Simulation summary

At the PBE level, a two-dimensional (2D) nanosheet of MoReS4 (+1% uniaxial strain in its plane, at right angles to a shortest lattice vector) shows a resulting in-plane strain in the transverse direction of -0.161 %. At the PBE level, MgPb4SSe4 [No. 107] (+0.8% biaxial strain in the (110) plane) shows a hole effective mass m_h* harmonically averaged over directions of 0.264 m_0, an elastic strain energy of 1.142 meV atom⁻¹ and an average in-plane stress (tensile positive) of 0.820 GPa. According to PBEsol, ScNbO4 [No. 115] (remark: doubtful) has an electron effective mass of 0.61 m_0. According to r²SCAN, Li2Pb [No. 227] has a calculated band gap of 0.00 eV. According to r²SCAN, HfTi2VO8 [P-4m2] has an electronic density of states near the Fermi level (within about 0.4 eV) of 0.237 states/eV per atom, a spin polarization P close to the Fermi level of 98.77 % and a largest single-site spin moment (m_max) of 1.039 μB. At the revTPSS level, Pb4Sn2P2O13 [Imm2] shows a calculated band gap of 0.91 eV. According to PBEsol, Hf3ZrNb2N6 [P-3m1] has an electronic density of states near the Fermi level (within about 0.4 eV) of 0.346 states/eV per atom. At the PET-MAD-S 1.6 (machine-learned potential) level, MgGeSSe [No. 160] shows an elastic modulus C44 of 22.46 GPa. At the r²SCAN level, Zr2HfO6 [I4/mmm] (at 6 GPa) shows a cell parameter a of 3.561 Å, a unit-cell edge length c of 15.11 Å, a crystal density of 7.922 g/cm³ and a mean nearest-neighbour (NN) spacing of 2.177 Å. According to MACE-MPA-0 (machine-learned potential), HfTi2NbN4 [No. 10] (at 4 GPa) has an atomic volume of 10.3 Å³ per atom. Measurements on PtSn (P63/mmc) find a volume of 19.78 Å³/atom (diffraction). At the r²SCAN level, PtSn [No. 221] shows an atomic volume of 18.6 Å³ per atom. At the LDA level, In3P2As [P3m1] (P3m1 order with 17% unlike pairs) shows a crystal density of 5.188 g/cm³, a mean nearest-neighbour (NN) spacing of 2.547 Å, a cell parameter a of 4.162 Å and a unit-cell edge length c of 20.54 Å. At the GFN1-xTB (tight binding) level, ordered CoNiGe0.5Si1.5 [No. 6] (+1% uniaxial strain along [001]) shows an elastic strain energy of 0.371 meV atom⁻¹ and a σ (uniaxial, tension positive) of 1.038 GPa. At the PBEsol level, ordered SrHf0.5Ti0.5O3 [No. 123] (at 8 GPa) shows an atomic volume of 12.4 Å³ per atom. At the PBE level, wurtzite InAs [No. 186] (-1.5% biaxial strain in the (0001) plane) shows a strain perpendicular to the (0001) plane of 0.795 %. According to GLLB-SC, ordered In0.5Al0.5Sb [No. 160] (at 2 GPa) has a calculated band gap of 1.06 eV.